First-principles data

We ran r2SCAN meta-GGA on Pt4GeSi3 (space group Pmc21) (-1% uniaxial strain along [010]) and found that its theoretical Eg is 0.00 eV.

Experimentally, Ti3Pt (Pm-3n) has a volume of 15.91 Å³/atom (diffraction). When Ti3Pt (space group Pm-3n) is calculated with r2SCAN meta-GGA, the atomic volume is 15.9 Å³/atom.

We ran DFT (PBEsol) on AlB2-type YB2 (space group P6/mmm) (+0.8% biaxial strain in the (0001) plane) (remark: without LO-TO splitting) and found that its top zone-centre optical mode is 603 cm-1.

When ZrSiC₂ (space group P6₃mc) (at 6 GPa) is calculated with r2SCAN meta-GGA, the theoretical Eg is 1.08 eV.

We ran PET-OMat-S (machine-learned potential) on Ni₆SiTe₂ (space group I4mm) and found that its frequency of the lowest Γ-point optical mode (negative values denote imaginary frequencies) is 74.66 cm-1.

We ran PBE+D3(BJ) on TaW2MoSe8 (space group Pmm2) (+1% biaxial strain in the (010) plane) and found that its unit-cell edge length a is 3.352 angstrom, its unit-cell parameter b is 12.61 angstrom, its cell parameter along the c axis is 5.810 angstrom, its density is 8.631 g/cm^3, its average nearest-neighbour interatomic distance is 2.548 angstrom and its minimum first-shell coordination distance d_min of Mo is 2.544 angstrom.

When Na2VNbO6 (space group Fm-3m) is calculated with vdW-DF (remark: doubtful), the CBM effective mass is 0.40 m_0.

We ran r2SCAN meta-GGA on K₂TaNbO₆ (space group R3m) (-0.75% biaxial strain in the (0001) plane) and found that its CBM effective mass is 0.49 m_0.

When Ti₂FeSeS₂ (space group C2) is calculated with DFT (PBEsol), the density of states within about 0.4 eV of the Fermi energy is 0.720 states/eV per atom and the largest atomic spin magnetic moment is 2.378 μ_B.

We ran DFT (PBEsol) on MgZnW2O8 (space group P2) (+2% biaxial strain in the (001) plane, other dimensions held) (remark: doubtful) and found that its harmonic mean of the directional hole effective masses is 2.391 m_0.

We ran rSCAN on Pb₂Si₃C₄Ge (space group P3m1) and found that its density of states within about 0.2 eV of the Fermi energy is 0.147 states/eV per atom.

We ran DFT (PBEsol) on CaCd2P2 (space group P-3m1) (-0.8% uniaxial strain along [11-20]) (remark: doubtful) and found that its static k value is 21.8.

When InGaNSb (space group P3m1) is calculated with DFT (PBE) (remark: doubtful), the average electron speed at the Fermi level is 4.005 10⁵ m/s.

When a 2D form of ordered W₀.₅Mo₀.₅Te₂ (+1% biaxial strain in its plane) is calculated with PBE0@PBE, the CBM depth below vacuum is 3.06 eV.

When Mg0.25Zn0.75O (alloy, P63mc) is measured, the band gap is 3.83 eV (film, optical absorption). We ran GW (G0W0 from PBE) on ordered Mg₀.₂₅Zn₀.₇₅O (space group P3m1) (-3% uniaxial strain along [0001]) and found that its theoretical Eg is 2.62 eV.

When Pt₂Ge₃ (space group Pnma) (+2.4% uniaxial strain along [001]) is calculated with r2SCAN meta-GGA, the atomic volume is 17.7 Å³/atom.